Computed values

When InAlTe2 [R-3m] (+2.4% uniaxial strain along [11-20]) is calculated with PET-MAD-S 1.6 (machine-learned potential), the energy relative to the unstrained structure is 2.622 meV per atom and the stress along the uniaxial loading direction (positive for tension) is 1.230 GPa.

We ran PET-OMat-S (machine-learned potential) on Sc3CoBC3 [Cm, monoclinic] and found that its formation energy per atom is -0.49 eV per atom.

We ran HSE06 on ordered Mg0.5Zn0.5HfO3 [R3, rhombohedral] and found that its calculated direct gap E_g,dir is 6.520 eV.

When GaAlBP3 [P3m1, trigonal] is calculated with PET-MAD-S 1.6 (machine-learned potential), the elastic modulus C44 is 54.38 GPa.

When TaNiAl2 [I-4m2] (-4.5% uniaxial strain along [001], other dimensions held) is calculated with SCAN, the density of states within about 0.2 eV of the Fermi energy is 0.719 states/eV per atom and the mean Fermi velocity ⟨v_F⟩ is 3.301 10⁵ m/s.

As measured, As2O3 (P21/c) has a volume of 15.30 Å³/atom (diffraction). We ran PBEsol on arsenic trioxide [Pccn, orthorhombic] and found that its cell volume per atom is 15.5 Å^3/atom.

As measured, SnSe2 (P-3m1) has a smallest direct gap of 1.62 eV (CdI2 type (C6), direct transition, optical absorption). When CdI2-type tin diselenide is calculated with LDA, the calculated direct gap E_g,dir is 0.670 eV.

We ran LDA on MnZn3SeTe3 [Amm2, orthorhombic] and found that its hole eff. mass (directional harmonic avg.) is 0.194 m₀ and its maximum local spin moment is 4.130 Bohr magnetons.

When an atomically thin sheet of NbOBrI (under an in-plane biaxial strain of -0.75%) is calculated with PBEsol, the hole eff. mass (directional harmonic avg.) is 5.744 m₀, the energy relative to the unstrained structure is 1.169 meV per atom and the average in-plane stress σ_2D (+ tensile, − compressive) is -0.809 N/m.

When Li2CrO3 [Cc, monoclinic] is calculated with PBEsol, the density of states within about 0.4 eV of the Fermi energy is 0.373 states/eV per atom, the spin polarization near the Fermi level is 99.71 % and the maximum local spin moment is 1.986 Bohr magnetons.

We ran r²SCAN+D3(BJ) on ordered AlP0.4As0.6 [Cm, monoclinic] (keeping the Ga5P2As3 lattice) and found that its calculated band gap E_g is 1.76 eV.

We ran PET-MAD-S 1.6 (machine-learned potential) on IrCu [P-6m2, hexagonal] (uniaxial ε_[1-100] = -2.25%, ε_⊥ = 0) and found that its energy relative to the unstrained structure is 9.336 meV per atom and its stress along the uniaxial loading direction (positive for tension) is -10.56 GPa.

When FeRhPd2 [Fm-3m, cubic] is calculated with BLYP, the net spin moment is 0.99 μB per atom.

We ran PBE on Fe2Co2PtNi7 [Pmm2, orthorhombic] (ε_biax = +4.5% in the (001) plane) and found that its largest Co–ligand distance in the first coordination shell is 2.659 Å and its ε_⊥ (normal to the (001) plane) is -5.806 %.

We ran PBEsol on GdYPt2Sn2 [R3m] and found that its density of states within about 0.2 eV of the Fermi energy is 1.135 states/eV per atom, its spin polarization near the Fermi level is -12.23 % and its maximum local spin moment is 6.865 Bohr magnetons.

In experiments on unstrained ZrO2 (Pca21), the volume is 11.28 Å³/atom (diffraction). When ferroelectric orthorhombic zirconia (ε_biax = -1% in the (001) plane) is calculated with LDA, the cell volume per atom is 10.8 Å^3/atom.

We ran PBEsol on an atomically thin sheet of GeSb2S4 (remark: doubtful) and found that its ionization potential is 5.05 eV.

We ran PET-OMAD-S (machine-learned potential) on Cd3Be3SSe5 [P3m1] (remark: without LO-TO splitting) and found that its highest optical phonon frequency at Γ is 586 cm^-1.

When ordered MgS0.4Se0.4Te0.2 [R3m, rhombohedral] is calculated with RPBE, the electron effective mass m* is 0.22 m₀.

When Li2NbBiO6 [R-3, rhombohedral] (ε_biax = +2.25% in the (0001) plane) is calculated with SevenNet-0 (machine-learned potential), the cell volume per atom is 12.1 Å^3/atom.

We ran r²SCAN on Ag2Nb3S6Te [Amm2, orthorhombic] (ε_biax = -3% in the (001) plane) and found that its lattice parameter a is 7.975 Å, its b-axis length is 9.673 Å, its unit-cell edge length c is 5.885 Å, its ρ is 5.958 g cm⁻³, its ⟨d_NN⟩ is 2.451 Å and its minimum first-shell distance around Ag is 2.470 Å.

We ran HSE06 on SnSi2O6 [C2, monoclinic] and found that its calculated band gap E_g is 5.22 eV.

When PbCdS2 [P3m1] (at 2 GPa) is calculated with r²SCAN (remark: doubtful), the hole eff. mass (directional harmonic avg.) is 0.661 m₀.

When CsSnBr2I [Amm2, orthorhombic] is calculated with PET-MAD-S 1.6 (machine-learned potential), the formation energy per atom is -1.38 eV per atom.

When Co2InCu [Cm, monoclinic] (keeping the Co2AgCu lattice) is calculated with BLYP, the density of states within about 0.2 eV of the Fermi energy is 0.926 states/eV per atom, the mean Fermi velocity ⟨v_F⟩ is 2.470 10⁵ m/s, the spin polarization near the Fermi level is -54.56 % and the maximum local spin moment is 1.321 Bohr magnetons.

We ran r²SCAN on ordered Sn0.5Si0.5O2 [Ima2, orthorhombic] and found that its formation energy per atom is -2.16 eV per atom.

We ran PET-OMAD-S+D3(BJ) (machine-learned potential) on an atomically thin sheet of ordered AlTe0.25Se0.5S0.25 (+1% in-plane uniaxial strain perpendicular to the shortest lattice vector) and found that its energy relative to the unstrained structure is 0.493 meV per atom and its uniaxial stress as force per unit width (positive for tension) is 0.526 N/m.

When ordered VWSn0.25Si0.75 [P-43m, cubic] is calculated with PET-OMat-S (machine-learned potential), the lowest zone-center optical phonon frequency (negative if imaginary) is -121.6 cm^-1.

When Ni2In3 [P-3m1] (at 6 GPa) is calculated with PBE, the density of states within about 0.2 eV of the Fermi energy is 0.309 states/eV per atom.

We ran r²SCAN on Ge2Si [I-4m2, tetragonal] (ε_biax = +1% in the (001) plane) and found that its energy relative to the unstrained structure is 1.896 meV per atom and its average in-plane stress (tensile positive) is 1.501 GPa.

We ran MACE-MPA-0 (machine-learned potential) on CoRh [C2/m, monoclinic] and found that its B_0 is 220 GPa.

When Pd3PtAl3Ge [R3, rhombohedral] (ε_biax = +1.6% in the (0001) plane) is calculated with PBE, the density of states within about 0.2 eV of the Fermi energy is 0.244 states/eV per atom, the energy relative to the unstrained structure is 5.675 meV per atom and the average in-plane stress (tensile positive) is 3.648 GPa.